Benchmark for NiAu2F8 (P21/c)

Volume
- calculated, r2SCAN+U: 13.79 Å³/atom
- expt.: 13.89 Å³/atom (diffraction)
- expt.: 13.70 Å³/atom (diffraction)